GFN1-xTB (tight binding) gives R8 germanium in R-3 (+1.6% (0001) biaxial strain) a computed band gap of 0.0 eV. LDA gives BaYMn2O5 in P4/mmm (ferromagnetic (001) sheets with alternating magnetization) (remark: doubtful: it includes the strain energy of another functional's geometry) an E − EFM (FM-initialized reference) of -147.1 meV per Mn atom. r2SCAN predicts that cadmium metastannate (CdSnO3) in R32 (+1.5% (0001) biaxial strain) has a computed minimum vertical band gap of 1.262 eV. Measurements on unstrained CdSnO3 (Pnma) find a band gap of 3.0 eV (powder). SevenNet-0 (machine-learned potential) gives In2ScAlN4 in R3m (+0.5% (0001) biaxial strain) a volume per atom of 12 Å³/atom. r2SCAN gives Ti8C5 in R-3m (+1.5% biaxial strain in the (0001) plane, other dimensions held) a density of electronic states g(E) within roughly 0.4 eV on either side of the Fermi level of 0.472 states/eV per atom, an E_strain of 8.083 meV/atom and an average in-plane normal stress (+ tensile, − compressive) of 6.750 GPa. r2SCAN gives Mn3GaN in Pm-3m a net magnetization of 1.7 μ_B/atom. SevenNet-l3i5 (machine-learned potential) gives MgCdZn2S4 in P3m1 (-1.5% uniaxial strain parallel to [11-20]) a volume per atom of 22 Å³/atom. PBEsol gives TaNbP2 in Imm2 a compression modulus of 211 GPa. WC gives TlGaBi2 in P4/mmm (under an applied pressure of 1.5 GPa) (remark: doubtful) a density of electronic states g(E) within roughly 0.2 eV on either side of the Fermi level of 0.454 states/eV per atom. PET-MAD-S 1.6 (machine-learned potential) gives Li2SrCdSb2 in Pmc2_1 a volume per atom of 26 Å³/atom. MACE-MPA-0+D3(BJ) (machine-learned potential) gives ZrSiS in P4/nmm (-2.4% biaxial strain in the (001) plane) a volume per atom of 16 Å³/atom. Measurements on unstrained ZrSiS (P4/nmm) find a volume of 16.95 Å³/atom (diffraction). PBE predicts that CoPdNi2 in I4/mmm has a volume per atom of 12 Å³/atom. r2SCAN+rVV10 predicts that GeSnO2 in P4mm (on the lattice of CdSnO2) has a computed band gap of 1.5 eV. LDA predicts that SnSSe in P3m1 has a heat of formation of -0.5 eV/atom. PBEsol predicts that HgMgSe2 in P3m1 (P3m1 site ordering, fraction of unlike pairs = 12%) has an energy relative to the ordered P63mc structure of -6.482 meV/atom. PBEsol gives hcp nickel (-1.5% (0001) biaxial strain) a lowest zone-center optical phonon frequency (negative if imaginary) of 135.3 cm⁻¹. optB88-vdW gives MoReSe4 in P-6m2 (at 3 GPa) a volume per atom of 20 Å³/atom. PET-OMat-S (machine-learned potential) gives Zn3SeTe2 in Imm2 (remark: without LO-TO splitting) a highest Γ-point phonon frequency of 197 cm⁻¹. PBE gives W2MnB2 in Pbam a volume per atom of 11 Å³/atom. Measurements on W2MnB2 (P4/mbm) find a volume of 10.58 Å³/atom (diffraction). PET-OMat-S (machine-learned potential) predicts that B8NAs4Sb3 in P3m1 has a lowest zone-center optical phonon frequency (negative if imaginary) of -306.9 cm⁻¹. PBE+U gives BaCa2V2O7 in Cmcm a maximum site-projected spin moment of 0.970 Bohr magnetons. MACE-MPA-0 (machine-learned potential) predicts that h-tungsten(VI) oxide in P6/mmm (+1% uniaxial strain parallel to [11-20]) has an E_strain of 1.482 meV/atom and a longitudinal stress in uniaxial tension (+) or compression (−) of 3.027 GPa. PBEsol predicts that silver (Ag) has an avg. Fermi velocity vF of 14.17 10⁵ m/s, a GH of 34.34 GPa, an isotropic Young's modulus in the Voigt–Reuss–Hill (VRH) scheme of 93.75 GPa, an elastic stiffness constant C11 of 140.0 GPa, an elastic stiffness constant C12 of 103.9 GPa and an elastic stiffness constant C44 of 52.68 GPa. When it is measured, the shear modulus is 30.3 GPa (fcc), the Young's modulus is 82.7 GPa (293 K, isotropic aggregate), the C11 is 124 GPa (fcc, 298 K), the C12 is 94 GPa (single crystal, 300 K) and the C44 is 46 GPa (cubic, single crystal, 298 K). PBE+D3 gives Ag2CuAl in P3m1 a density of electronic states g(E) within roughly 0.2 eV on either side of the Fermi level of 0.198 states/eV per atom.